compound & space group & case & method & result & expt. \\
\hline
CaB2S4 & Cccm & - & PBEsol & lowest optical-branch frequency at the BZ center (negative for an imaginary mode) 89.99 cm⁻¹; ⟨ε∞⟩ 5.584; average lattice thermal conductivity at 300 K 8.349 W m⁻¹ K⁻¹; mean κ_lat of the monoisotopic crystal at T = 300 K 8.626 W m⁻¹ K⁻¹; long-wavelength refractive index n∞ averaged over polarisation directions 2.363 & - \\
BeO & Pm-3n & - & PET-OMat-S (machine-learned potential) & lowest optical-branch frequency at the BZ center (negative for an imaginary mode) 330.3 cm⁻¹; average lattice thermal conductivity at 300 K 64.33 W m⁻¹ K⁻¹; mean κ_lat of the monoisotopic crystal at T = 300 K 64.48 W m⁻¹ K⁻¹ & BeO (P63mc): thermal conductivity 370 W/(m K) (300 K) \\
In2Si2S3O3 & P1 & +2% strain applied along the [001] axis & r2SCAN & lowest optical-branch frequency at the BZ center (negative for an imaginary mode) 62.82 cm⁻¹ & - \\
VSi2 & Cmcm & - & HSE06 & lowest optical-branch frequency at the BZ center (negative for an imaginary mode) 145.0 cm⁻¹ & - \\
InGa2AlP4 & I-4 & - & HSE06 & lowest optical-branch frequency at the BZ center (negative for an imaginary mode) 100.4 cm⁻¹ & - \\
EuIr2Ge2 & I4/mmm & lattice parameters set to CaIr2Ge2 values & MACE-MPA-0 (machine-learned potential) & lowest optical-branch frequency at the BZ center (negative for an imaginary mode) 79.39 cm⁻¹ & - \\
MgScGaS4 & Imma & - & r2SCAN & lowest optical-branch frequency at the BZ center (negative for an imaginary mode) 107.8 cm⁻¹; average lattice thermal conductivity at 300 K 10.45 W m⁻¹ K⁻¹; mean κ_lat of the monoisotopic crystal at T = 300 K 10.53 W m⁻¹ K⁻¹ & - \\
Ba3Hf2O7 & I4/mmm & (100) biaxial strain, ε = +0.75% & r2SCAN & lowest optical-branch frequency at the BZ center (negative for an imaginary mode) 63.47 cm⁻¹; ⟨ε∞⟩ 4.149; long-wavelength refractive index n∞ averaged over polarisation directions 2.037 & - \\
CuAgB2S4 & I-4 & +1.2% biaxial strain in the (100) plane & PET-OMat-S+D3(BJ) (machine-learned potential) & lowest optical-branch frequency at the BZ center (negative for an imaginary mode) 56.64 cm⁻¹ & - \\
Ti4STe7 & P3m1 & lattice parameters set to Mo4STe7 values & rVV10 & lowest optical-branch frequency at the BZ center (negative for an imaginary mode) 13.22 cm⁻¹ & - \\
WVN & P2/m & - & PET-OMAD-S (machine-learned potential) & lowest optical-branch frequency at the BZ center (negative for an imaginary mode) 126.8 cm⁻¹ & - \\
HfZrHg2 & P4mm & - & MACE-MPA-0 (machine-learned potential) & lowest optical-branch frequency at the BZ center (negative for an imaginary mode) 78.74 cm⁻¹ & - \\